First-principles data

formula & symmetry & system & method & remark & result & experimental value \\
\hline
monoclinic Ga$_{4}$TeSe$_{2}$S & P2/m & - & r2SCAN+D3(BJ) & - & volume 25.2 Å³ per atom & - \\
Ba2CdSb2 & Ibam & neutral Cd-on-Ba antisite, 30-atom cell & r2SCAN & - & mean outward shift of the defect site's first shell of neighbours -0.176 Å; largest shift of a host atom 1.064 Å & - \\
Al4PAsSb2 & R3m & Ge substituting for Al (next to 1 As and 3 P), 1 in 16 & PET-OMat-S (machine-learned potential) & - & substitution energy 1.39 eV & - \\
(100) orthorhombic YIrZn surface & Cmcm & 8.3 Å thin film & LDA & - & work function 3.05 eV & - \\
(110) tetragonal Ta$_{5}$W surface & P4/mmm & 6.9 Å thin film & HSE06 & doubtful: it includes the strain energy of another functional's geometry & surface energy 2.81 J/m² & - \\
(100) tetragonal Sr$_{4}$BiTe$_{2}$Br surface & I4/mmm & 13.2 Å thin film & HSE06 & - & electron affinity 2.26 eV & - \\
TaNbW2S8 & P3m1 & neutral Li interstitial, 36-atom cell & r2SCAN+rVV10 & - & largest shift of a host atom 1.429 Å & - \\
AgAlTe2 & I-42d & V substituting for Ag, 1 in 8 & HSE06 & - & calculated widest gap near the Fermi level 0.839 eV; calculated gap between filled and empty levels 0.839 eV; net spin moment of the cell 4 μB; largest spin moment on one atom 3.189 μB & undoped AgAlTe2 (chalcopyrite, I-42d): band gap 2.27 eV (300 K) \\
Ca$_{2}$Pt$_{2}$Cd & - & (010) slab, around 9 angstroms thick, outermost platinum swapped out for gold & BLYP & - & work function 3.01 eV & - \\
Mg2NiCu & Fm-3m & (110) surface, 6.5 Å film & PBEsol & - & surface energy 1.24 J/m² & - \\
orthorhombic TaGeTe$_{4}$ & Cmc2$_{1}$ & nanosheet, 2-layer & HSE06+D3(BJ) & - & calculated band gap 0.00 eV & - \\
alpha-silver aluminate & - & S at the O position, 1-in-26 replacement & PBE0 & doubtful: the cell isn't fully relaxed & calculated widest gap near the Fermi level 3.429 eV; calculated gap between filled and empty levels 3.429 eV & undoped AgAlO2 (R-3m): optical gap 3.6 eV (powder, diffuse reflectance) \\